DFT results

We ran PBE on ThCr2Si2-type Co2LaSi2 in I4/mmm and found that its crystal density is 6.445 g cm⁻³, its avg. NN distance rNN is 2.464 Å, its cell length a is 3.975 Å, its cell parameter along the c axis is 10.20 Å and its avg. NN distance at the Si site (4 neighbors) is 2.294 Å. Experimentally, it has a = 4.018, c = 10.08 Å (diffraction).